Formula	Symmetry	Case	Functional	Remark	Result	observed
hexagonal AgCuAl2	No. 186	in the IrCuAl2 lattice	HSE12s	-	calculated bandgap energy 0.0 eV	-
Mg3Hg2Te5	R3m	at 2 GPa	PET-MAD-S 1.6 (machine-learned potential)	-	wavenumber of the lowest-lying optical phonon at the Brillouin zone centre (negative if imaginary) 16.07 1/cm	-
cubic ZnCu2	No. 227	-	optPBE-vdW	-	density of electronic states g(E) within roughly 0.2 eV on either side of the Fermi level 0.346 states/eV per atom	-
monoclinic MgZnHfTiN4	No. 10	under biaxial strain of +2.4% in the (001) plane, other dimensions fixed	GGA-PBEsol	doubtful	relative permittivity ε_r (electronic contribution, averaged over directions) 11.09; polarization-averaged long-wavelength refractive index 3.330	-
rhombohedral SrBaBr2	No. 166	-	GGA-PBEsol	-	bulk modulus 17 GPa	-
orthorhombic P2OS2	No. 36	in the As2OS2 lattice	r²SCAN+D3(BJ)	-	avg. NN distance r_NN 1.920 Å; d_avg (P site to first-shell neighbours) 2.274 Å	-
tetragonal SrMg2ZnGa	No. 107	-	GGA-PBEsol	-	Drude ħω_p (rms average over x, y and z) 5.659 eV; ab-plane unscreened plasma frequency 5.330 eV; intraband plasma frequency ω_p (E ∥ c) 6.264 eV; bulk resistivity × MFP, directional mean 10.49 10⁻¹⁶ Ω m²; ρλ perpendicular to the c-axis 10.46 10⁻¹⁶ Ω m²; ρ_0λ along c 10.54 10⁻¹⁶ Ω m²	-
CsRbCa2As2	P4mm	-	r²SCAN	-	ε_s 11	-
rhombohedral magnesium metasilicate	No. 161	-	GGA-PBEsol	-	mean atomic volume 8 A^3/atom	MgSiO3 (Pbca): volume 10.43 Å³/atom (diffraction)
hexagonal LaIrP	No. 194	-	WC	-	formation energy from the elements -1.2 eV per atom	-
CaZn3S4	Amm2	-	SevenNet-0 (machine-learned potential)	doubtful: the cell is unstable against strain in DFT	bulk modulus 60 GPa	-
orthorhombic RuLiO3	No. 47	-	GGA-PBEsol	-	wavenumber of the lowest-lying optical phonon at the Brillouin zone centre (negative if imaginary) -150.9 1/cm	-